formula  symmetry  functional  remark  computed Eg [eV]  observed
Cs4BiSbCl12  R-3m  HSE06 hybrid DFT  -  1.05  -
NiCoFe2Se8  P2/m  r2SCAN+rVV10  -  0.00  -
LiAl(SO4)2  P-4  an optimally tuned hybrid  -  10.93  -
Heusler Ru2TiSn  -  HSE06 hybrid DFT  -  0.67  -
LiSrPdH3  P63/mmc  HSE06 hybrid DFT  -  1.97  -
IrP2  P21/c  HSE06 hybrid DFT  -  1.20  optical gap = 1.1 eV (298 K)
Cs6AuSbTe  P-6  HSE06 hybrid DFT  -  0.89  -
TbNbO4  C2/m  HSE06 hybrid DFT  4f levels left out  3.24  -
NaGaTeSe  I212121  HSEsol  -  2.54  -
Ba2LuNbO6  Fm-3m  DD-RSH-CAM with spin-orbit coupling  -  5.67  -
Li2GeO3  Cmc21  HSE06 hybrid DFT  -  5.67  optical gap = 6.0 eV
PtSc2MoO6  Cmmm  HSE06 hybrid DFT  -  2.00  -